According to DFT-PBEsol, indium oxide in C2/m, monoclinic (uniaxial [001] strain of +0.5%) has an atomic volume of 13 A^3/atom. Experiment gives unstrained In2O3 (R-3c) a volume of 12.61 Å³/atom (diffraction). At the PET-OMat-S (machine-learned potential) level, the Ta-W-Ru compound TaWRu<sub>2</sub> in Pmmm, orthorhombic (at 10 GPa) shows an atomic volume of 15 A^3/atom. At the DFT-PBE level, rock-salt hafnium carbide in Fm-3m, cubic (+1% biaxial strain parallel to (110)) shows an atomic volume of 13 A^3/atom. According to rev-vdW-DF2, HfSSe in P3m1, trigonal has an atomic volume of 24 A^3/atom. According to PET-OMAD-S (machine-learned potential), indium aluminum nitride (In<sub>5</sub>AlN<sub>6</sub>) in R3, rhombohedral (-3.6% biaxial strain parallel to (0001)) has an atomic volume of 14 A^3/atom. At the PBE+D4 level, InGaSSe in P3m1, trigonal shows an atomic volume of 25 A^3/atom. At the PBE+D3(BJ) level, niobium pentachloride in I4/m, tetragonal shows an atomic volume of 27 A^3/atom. As measured, NbCl5 (C2/m) has a volume of 26.79 Å³/atom (diffraction). According to DFT-PBEsol, cubic lead hafnate in Pm-3m, cubic (initial space group: Pm-3m) has an atomic volume of 14 A^3/atom. Experiment gives PbHfO3 (Pbam) a volume of 14.10 Å³/atom (100 K, diffraction). At the DFT-PBE level, SnSi<sub>5</sub>C<sub>6</sub> in P3m1, trigonal shows an atomic volume of 11 A^3/atom. According to PET-OMat-S (machine-learned potential), SiPb in I-4m2 has an atomic volume of 25 A^3/atom. According to DFT-PBE, HZO in C2/m, monoclinic has an atomic volume of 11 A^3/atom. At the r²SCAN+D3(BJ) level, GaB5N6 in P-62m shows an atomic volume of 10 A^3/atom.